Computed values

Formula & Symmetry & System & lab value & Theory & Result \\
\hline
spinel CdGa$_{2}$O$_{4}$ & - & +1% biaxial strain in the (001) plane, other dimensions held & unstrained CdGa2O4 (Fd-3m): band gap = 3.5 eV (powder, diffuse reflectance) & PBEsol & computed E$_{g}$ (direct) 1.693 eV \\
hafnium niobium selenide (Hf$_{3}$Nb$_{2}$Se$_{10}$) & I4/mmm & - & - & SCAN & enthalpy of formation -0.74 eV/atom \\
Be12Cr & I4/mmm & - & - & PBEsol & enthalpy of formation -0.05 eV/atom \\
intermetallic MnCoNi$_{6}$ & P4/mmm & -1% uniaxial strain along [001] & - & MACE-MPA-0 (machine-learned potential) & volume 11.2 Å³ per atom \\
Sn3GeO8 & I-42m & - & - & rigid-ion Morse (force field) & volume 11.2 Å³ per atom \\
ordered TiS$_{0.5}$Se$_{1.5}$ & - & 2D sheet, on the lattice of Sn2SSe3 & - & r2SCAN & mean nearest-neighbor separation 2.439 Å; distance between the outermost atomic planes 2.939 Å; mean bond length between the Ti site and its 6 nearest neighbours 2.604 Å \\
bcc Fe & Im-3m & -3% biaxial strain in the (001) plane & unstrained Fe (Im-3m): density = 7.86 g/cm³ (pure) & PBE & ρ 8.395 g/cc; mean nearest-neighbor separation 2.432 Å; min. Fe–1NN distance 2.432 Å; maximum first-shell bond length around iron 2.432 Å; perpendicular strain ε$_{⊥}$ along the (001) normal 3.737 % \\
scandium indium gallium nitride (ScInGaN$_{3}$) & P3m1 & -0.8% biaxial strain in the (10-10) plane & - & PBE & m$_{e}$* 0.17 m₀ \\
ordered Mg$_{0.25}$Cd$_{0.25}$Zn$_{0.5}$O & P3m1 & - & - & r2SCAN & computed E$_{g}$ (direct) 0.803 eV \\
intermetallic AuCuSn$_{2}$ & P-6m2 & - & - & MACE-MPA-0 (machine-learned potential) & Hill-averaged shear modulus G$_{H}$ 18.92 GPa; polycrystalline Young's modulus (Hill) 52.10 GPa; elastic tensor component C$_{11}$ 90.20 GPa; elastic tensor component C$_{12}$ 66.89 GPa; elastic tensor component C$_{13}$ 50.59 GPa; elastic tensor component C$_{33}$ 118.4 GPa \\
strontium lead titanium oxide (SrPbTi$_{2}$O$_{6}$) & P4/mmm & +1% biaxial strain in the (001) plane & - & MACE-MPA-0 (machine-learned potential) & volume 12.6 Å³ per atom \\
potassium sodium chromium chloride (K$_{3}$NaCrCl$_{6}$) & R-3m & - & - & LAK & net magnetization 0.36 Bohr magnetons per atom \\
MgCo$_{6}$Si$_{4}$Ge$_{2}$ & P3m1 & -2% biaxial strain in the (0001) plane & - & PBEsol & volume 11.6 Å³ per atom \\
HfGeSiO6 & P2 & - & - & PBE & volume 18.7 Å³ per atom \\
CK₄PbTe & No. 160 & - & - & WC & computed E$_{g}$ (direct) 1.034 eV \\
lithium aluminum niobium oxide (LiAlNb$_{2}$O$_{6}$) & Pmm2 & - & - & PBEsol & volume 11.4 Å³ per atom \\